| Compound | Symmetry | System | Functional | Remark | Result | expt. |
|---|---|---|---|---|---|---|
| BaCaHf2O6 | P4/mmm | - | DFT-PBEsol | - | V/N 14 Å^3/atom | - |
| HfSnO4 | I4_1/a | P = 4 GPa | PET-OMAD-S (machine-learned potential) | - | V/N 11 Å^3/atom | - |
| Li2VScO4 | P2/m | - | DFT-PBEsol | doubtful: it includes the strain energy of another functional's geometry | ΔE_f -2.8 eV/atom | - |
| InGa2AlO6 | Cm | -3% strain applied along the [100] axis | SevenNet-l3i5 (machine-learned potential) | - | V/N 11 Å^3/atom | - |
| In2PSb | P3m1 | - | DFT-r2SCAN | - | ΔE_f -0.2 eV/atom | - |
| La3Sn4 | Cmcm | uniaxially strained by -2.25% along [010], zero transverse strain | DFT-PBE | - | average distance from each atom to its closest neighbor 3.128 angstrom; shortest La nearest-neighbour distance 3.181 angstrom; maximum first-shell La–neighbour separation r_max 3.526 angstrom | - |
| GaAlB2N4 | P-6m2 | P = 1 GPa | PBE+D3(BJ) | - | V/N 11 Å^3/atom | - |
| Pr2MgSnO6 | P4/mmm | P = 10 GPa | DFT-PBEsol | - | lattice parameter along the a axis 3.879 angstrom; c 7.793 angstrom; mass density 7.375 g/cm3; average distance from each atom to its closest neighbor 2.058 angstrom; shortest Pr nearest-neighbour distance 2.564 angstrom; maximum first-shell Pr–neighbour separation r_max 2.947 angstrom | - |
| GaS | P-6m2 | at the lattice parameters of GaSe | PBE0 | - | computed direct band gap 2.389 eV | unstrained GaS (phase not stated): smallest direct gap 3.05 eV (single crystal, 77 K) |
| Mg2Cd2SSeTe2 | Pmm2 | ε_biax = -1% in the (001) plane | DFT-r2SCAN | doubtful | direction-averaged hole mass m_h (harmonic mean) 0.370 m₀ | - |
| CuAu-ordered GaInP2 | P-4m2 | - | GFN1-xTB (tight binding) | - | minimum optical phonon frequency ω_min at the Γ point (imaginary modes negative) 69.14 cm⁻¹ | - |
| Cs3BrI2 | C2/m | at 6 GPa | PBE+D3(BJ) | - | m_e* 0.41 m₀ | - |
| gamma-TeO2 | - | ε_biax = -0.75% in the (001) plane | HSE06@PBE | - | computed direct band gap 4.374 eV | unstrained TeO2 (alpha-TeO2 (paratellurite), P41212): smallest direct gap 3.79 eV (powder, diffuse reflectance spectroscopy) |
| Zn2GeSe3 | P3m1 | - | LDA (VWN) | - | computed direct band gap 1.155 eV | - |
| TiSiC2 | P6_3mc | at the lattice parameters of TaSiC2 | DFT-r2SCAN | - | average distance from each atom to its closest neighbor 1.965 angstrom; mean Ti-site bond distance (CN = 4) 2.046 angstrom | - |
| LuAuSn | F-43m | - | MACE-MPA-0 (machine-learned potential) | - | polycrystalline P-wave velocity 3.664 km/s; polycrystalline shear wave velocity 1.919 km/s; elastic Debye temperature θ_D 220.4 K | - |